Simulation summary

According to GGA-PBE, TiTaAl6 (space group P4/mmm) ((001) biaxial strain, ε = +1%) has a density of electronic states g(E) within roughly 0.2 eV on either side of the Fermi level of 0.299 states/eV per atom, a strain energy of 2.738 meV per atom and a half-trace of the in-plane stress tensor (compression negative) of 2.785 GPa.
According to r²SCAN, L12 PdCo3 has a density of electronic states g(E) within roughly 0.2 eV on either side of the Fermi level of 0.751 states/eV per atom, a mean magnitude of the group velocity on the Fermi surface of 3.630 10⁵ m/s, a spin polarization P close to the Fermi level of -63.26 % and a largest on-site spin moment of 2.039 μ_B.
At the r²SCAN level, GaBPSb (space group R3m) shows a density of electronic states g(E) within roughly 0.2 eV on either side of the Fermi level of 0.330 states/eV per atom and a mean magnitude of the group velocity on the Fermi surface of 9.384 10⁵ m/s.
According to GGA-PBEsol, Be (space group P63/mmc) (+0.8% biaxial strain in the (0001) plane) has a density of electronic states g(E) within roughly 0.2 eV on either side of the Fermi level of 0.061 states/eV per atom, a strain energy of 1.047 meV per atom and a half-trace of the in-plane stress tensor (compression negative) of 2.726 GPa.
At the r²SCAN level, La2Sn (space group P63/mmc) shows a density of electronic states g(E) within roughly 0.2 eV on either side of the Fermi level of 1.630 states/eV per atom.
At the PBE+D2 level, Ni6BSi2 (space group P-62m) shows a density of electronic states g(E) within roughly 0.2 eV on either side of the Fermi level of 0.456 states/eV per atom.
At the r²SCAN+D3(BJ) level, PbGeCS (space group P3m1) ((0001) biaxial strain, ε = -0.5%) (remark: doubtful) shows a density of electronic states g(E) within roughly 0.2 eV on either side of the Fermi level of 0.065 states/eV per atom.
At the revTPSS level, CoNi (space group R-3m) shows a density of electronic states g(E) within roughly 0.2 eV on either side of the Fermi level of 1.051 states/eV per atom, a mean magnitude of the group velocity on the Fermi surface of 3.552 10⁵ m/s, a spin polarization P close to the Fermi level of -71.24 % and a largest on-site spin moment of 1.657 μ_B. Experimentally, CoNi (alloy, Fm-3m) has an ordered moment of 1.8 μB (for Co, neutron diffuse scattering).
According to r²SCAN, TeMoO6 (space group P4/mmm) (remark: doubtful) has a density of electronic states g(E) within roughly 0.2 eV on either side of the Fermi level of 0.080 states/eV per atom.
At the GGA-PBEsol level, ordered CoGe0.4Si0.6 (space group P4/mmm) shows a density of electronic states g(E) within roughly 0.2 eV on either side of the Fermi level of 0.626 states/eV per atom, a spin polarization P close to the Fermi level of -25.57 % and a largest on-site spin moment of 0.560 μ_B.
At the GGA-PBE level, TaNbV (space group Imma) ((001) biaxial strain, ε = -2.25%) (remark: doubtful: the average over energy may be far from the value at the Fermi level itself, and can even change the other way) shows a density of electronic states g(E) within roughly 0.2 eV on either side of the Fermi level of 0.983 states/eV per atom.
At the vdW-DF level, PbGe2C (space group P3m1) shows a density of electronic states g(E) within roughly 0.2 eV on either side of the Fermi level of 0.484 states/eV per atom and a mean magnitude of the group velocity on the Fermi surface of 5.044 10⁵ m/s.
According to r²SCAN, DyHf2Zr (space group Pmm2) has a density of electronic states g(E) within roughly 0.2 eV on either side of the Fermi level of 1.076 states/eV per atom, a mean magnitude of the group velocity on the Fermi surface of 2.034 10⁵ m/s, a spin polarization P close to the Fermi level of -37.18 % and a largest on-site spin moment of 4.792 μ_B.
According to GGA-PBE, orthorhombic NiGe (space group Pnma) has a density of electronic states g(E) within roughly 0.2 eV on either side of the Fermi level of 0.289 states/eV per atom.
At the GFN1-xTB (tight binding) level, NbSi3C4 (space group P-4m2) shows a density of electronic states g(E) within roughly 0.2 eV on either side of the Fermi level of 0.571 states/eV per atom, a VRH shear modulus G of 81.26 GPa, a Young's modulus (Voigt–Reuss–Hill average) of 210.3 GPa, a stiffness matrix element C11 of 312.4 GPa, a stiffness matrix element C12 of 72.05 GPa and a stiffness matrix element C13 of 124.0 GPa.
At the GGA-PBEsol level, cubic Laves phase LuCo2 shows a density of electronic states g(E) within roughly 0.2 eV on either side of the Fermi level of 1.213 states/eV per atom, a spin polarization P close to the Fermi level of -52.10 % and a largest on-site spin moment of 1.015 μ_B.
According to GGA-PBEsol, Mn3Al (space group I4/mmm) has a density of electronic states g(E) within roughly 0.2 eV on either side of the Fermi level of 0.953 states/eV per atom, a mean magnitude of the group velocity on the Fermi surface of 2.581 10⁵ m/s, a spin polarization P close to the Fermi level of -48.45 % and a largest on-site spin moment of 2.451 μ_B.
At the r²SCAN level, tetragonal SrRuO3 (space group I4/mcm) ((110) biaxial strain, ε = +1.5%) shows a density of electronic states g(E) within roughly 0.2 eV on either side of the Fermi level of 0.274 states/eV per atom, a spin polarization P close to the Fermi level of -78.60 %, a largest on-site spin moment of 1.461 μ_B, a strain energy of 6.247 meV per atom and a half-trace of the in-plane stress tensor (compression negative) of 5.416 GPa. When unstrained SrRuO3 (Pnma) is measured, the ordered moment is 1.4 μB (for Ru, neutron powder diffraction).
At the LDA level, MnFeCoSn (space group F-43m) shows a density of electronic states g(E) within roughly 0.2 eV on either side of the Fermi level of 0.871 states/eV per atom, a mean magnitude of the group velocity on the Fermi surface of 1.504 10⁵ m/s, a spin polarization P close to the Fermi level of 67.35 % and a largest on-site spin moment of 2.741 μ_B.
According to PW91, CoNiB2 (space group Pmn21) (under uniaxial strain of -1.5% in the [100] direction) has a density of electronic states g(E) within roughly 0.2 eV on either side of the Fermi level of 0.449 states/eV per atom.
According to r²SCAN, GdFePt (space group Imma) has a density of electronic states g(E) within roughly 0.2 eV on either side of the Fermi level of 0.690 states/eV per atom, a spin polarization P close to the Fermi level of -26.19 % and a largest on-site spin moment of 6.683 μ_B.
At the GGA-PBE level, rutile WO2 (space group P42/mnm) ((001) biaxial strain, ε = -0.8%) shows a density of electronic states g(E) within roughly 0.2 eV on either side of the Fermi level of 0.313 states/eV per atom, a strain energy of 2.921 meV per atom and a half-trace of the in-plane stress tensor (compression negative) of -5.273 GPa.
At the MS2 level, La3Tl (space group Pm-3m) ((001) biaxial strain, ε = +1.2%) shows a density of electronic states g(E) within roughly 0.2 eV on either side of the Fermi level of 1.362 states/eV per atom and a mean magnitude of the group velocity on the Fermi surface of 2.790 10⁵ m/s.
At the MS2 level, Ta3W5 (space group Pmmm) shows a density of electronic states g(E) within roughly 0.2 eV on either side of the Fermi level of 0.487 states/eV per atom.
At the optB88-vdW level, a sheet of Sn2W2MoS10 shows a density of electronic states g(E) within roughly 0.2 eV on either side of the Fermi level of 0.238 states/eV per atom.
According to r²SCAN+D3(BJ), ordered Sn0.5Ge0.5STe (space group Pm) (P = 4.5 GPa) has a density of electronic states g(E) within roughly 0.2 eV on either side of the Fermi level of 0.423 states/eV per atom.
At the RPBE level, ordered TaAs0.5P0.5 (space group Imm2) ((001) biaxial strain, ε = -3%) shows a density of electronic states g(E) within roughly 0.2 eV on either side of the Fermi level of 0.125 states/eV per atom.
According to r²SCAN, SnGePb6 (space group P-42m) (+0.75% biaxial strain in the (001) plane) has a density of electronic states g(E) within roughly 0.2 eV on either side of the Fermi level of 0.222 states/eV per atom, a strain energy of 0.537 meV per atom and a half-trace of the in-plane stress tensor (compression negative) of 0.269 GPa.
According to rVV10, ordered Ir2Si0.5Ge0.5 (space group P-6m2) has a density of electronic states g(E) within roughly 0.2 eV on either side of the Fermi level of 0.487 states/eV per atom.
According to GGA-PBE, Ge3Sn2C3 (space group P3m1) has a density of electronic states g(E) within roughly 0.2 eV on either side of the Fermi level of 0.319 states/eV per atom.
At the GGA-PBE level, TaCoAl2 (space group P4/mmm) shows a density of electronic states g(E) within roughly 0.2 eV on either side of the Fermi level of 0.675 states/eV per atom and a mean magnitude of the group velocity on the Fermi surface of 3.810 10⁵ m/s.
According to GGA-PBE, Pt (space group Fm-3m) has a density of electronic states g(E) within roughly 0.2 eV on either side of the Fermi level of 1.764 states/eV per atom and a mean magnitude of the group velocity on the Fermi surface of 4.368 10⁵ m/s.